Task: estimate the optB88-vdW result for L12 TaRh3.
Answer: lowest zone-centre optic mode frequency (negative when imaginary) 120.1 cm^-1

Task: estimate the hybrid DFT (HSE06) result for monoclinic Y3LuB4 [#8].
Answer: lowest zone-centre optic mode frequency (negative when imaginary) 113.5 cm^-1

Q: What does DFT (r2SCAN) give for cubic Cs2LiAlCl6 [#225] (at 1.5 GPa)?
A: The lowest zone-centre optic mode frequency (negative when imaginary) is 66.58 cm^-1, the average high-frequency dielectric constant is 2.959, the long-wavelength refractive index n_∞ averaged over polarisation directions is 1.720 and the n_e − n_o is 0.000.

Experiment gives unstrained BaO (Fm-3m) a thermal conductivity of 2.3 W/(m K) (300 K), a thermal conductivity of 3 W/(m K) (ceramic, 298 K) and a thermal conductivity of 3 W/(m K) (300 K, experimental value quoted from Landolt-Börnstein).
Q: What does DFT (PBEsol) give for B8 BaO (-1% biaxial strain in the (10-10) plane)?
A: The lowest zone-centre optic mode frequency (negative when imaginary) is 84.14 cm^-1, the κ_l,avg (300 K) is 4.556 W/(m K), the κ_L (⊥ c, 300 K) is 4.264 W/(m K), the κ_L,c(300 K) is 5.142 W/(m K) and the isotropic average of the lattice thermal conductivity tensor at 300 K in the absence of isotopic disorder is 4.568 W/(m K).

Q: What does PET-MAD-S 1.6 (machine-learned potential) give for PtCuAl6 [P4/mmm]?
A: The lowest zone-centre optic mode frequency (negative when imaginary) is 84.68 cm^-1.

Task: estimate the DFT (PBEsol) result for cubic Mg2GeSe4 [#227] (at 3 GPa).
Answer: lowest zone-centre optic mode frequency (negative when imaginary) 44.84 cm^-1

Q: What does DFT (PBEsol) give for IrCo4 [I4/m]?
A: The lowest zone-centre optic mode frequency (negative when imaginary) is 157.8 cm^-1.

Q: What does r²SCAN+D3(BJ) give for Ga6Se5S [P3m1] (+2.4% uniaxial strain along [1-100])?
A: The lowest zone-centre optic mode frequency (negative when imaginary) is 15.20 cm^-1.

Task: estimate the PET-MAD-S 1.6 (machine-learned potential) result for Sc2S2Se [Immm].
Answer: lowest zone-centre optic mode frequency (negative when imaginary) 70.63 cm^-1

Q: What does SevenNet-0 (machine-learned potential) give for tetragonal Mg2CdZnO4 [#111]?
A: The lowest zone-centre optic mode frequency (negative when imaginary) is 109.3 cm^-1.

Task: estimate the DFT (r2SCAN) result for monoclinic Ca2SiF8 [#12].
Answer: lowest zone-centre optic mode frequency (negative when imaginary) 99.95 cm^-1, average high-frequency dielectric constant 2.078 and long-wavelength refractive index n_∞ averaged over polarisation directions 1.442

Task: estimate the SevenNet-0 (machine-learned potential) result for InTiPt6 [P4/mmm].
Answer: lowest zone-centre optic mode frequency (negative when imaginary) 52.84 cm^-1